Calculations on Na2LiTeF (space group P4/mmm) with PET-MAD-S 1.6 (machine-learned potential) yield a mean atomic volume of 18.4 A^3/atom.
Calculations on Na2LaSbS4 (space group P2/m, monoclinic) with PBEsol yield a mean atomic volume of 23.6 A^3/atom.
With r2SCAN, we obtain for Au3Zn (space group P-6m2) a mean atomic volume of 16.8 A^3/atom. When Au3Zn (Cmce) is measured, the volume is 16.26 Å³/atom (diffraction).
Calculations on ordered Ba0.5Sr0.5GeN2 (space group I-4, tetragonal) with AM05 yield a mean atomic volume of 15.2 A^3/atom.
Calculations on MgNi2Si2 (space group I4/mmm, tetragonal) with PBEsol yield a mean atomic volume of 13.8 A^3/atom.
With EAM (force field), we obtain for Pt5Ag (space group P4/mmm) a mean atomic volume of 15.2 A^3/atom.
Calculations on AgSbOS (space group P4/nmm, tetragonal) with HSE06+D3 yield a mean atomic volume of 16.4 A^3/atom.
Calculations on Ag3AlGa2S6 (space group P31m, trigonal) with r2SCAN yield a mean atomic volume of 18.7 A^3/atom.
With PET-MAD-S 1.6 (machine-learned potential), we obtain for Mg2La3In4 (space group C2/m, monoclinic) a mean atomic volume of 28.0 A^3/atom.
With r2SCAN, we obtain for CoPtCu4 (space group P-3m1, trigonal) a mean atomic volume of 12.3 A^3/atom.
Calculations on ordered HfZr0.5Ti0.5O (space group C2/m, monoclinic) with r2SCAN yield a mean atomic volume of 14.7 A^3/atom.
With PBEsol, we obtain for Li3Hg2In3Se8 (space group P-4, tetragonal) a mean atomic volume of 26.5 A^3/atom.
With r2SCAN, we obtain for GeC2N4 (space group Pn-3m) a mean atomic volume of 23.0 A^3/atom.
Calculations on ordered Cu2ZnSi0.5Ge0.5S2Te2 (space group Amm2, orthorhombic) with PET-MAD-S 1.6 (machine-learned potential) yield a mean atomic volume of 22.3 A^3/atom.
With BEEF-vdW, we obtain for Sc2Al3Si2 (space group C2/m) a mean atomic volume of 17.0 A^3/atom.
Calculations on Ga2PbBr6 (space group R3, rhombohedral) with MACE-MPA-0+D3(BJ) (machine-learned potential) yield a mean atomic volume of 33.5 A^3/atom.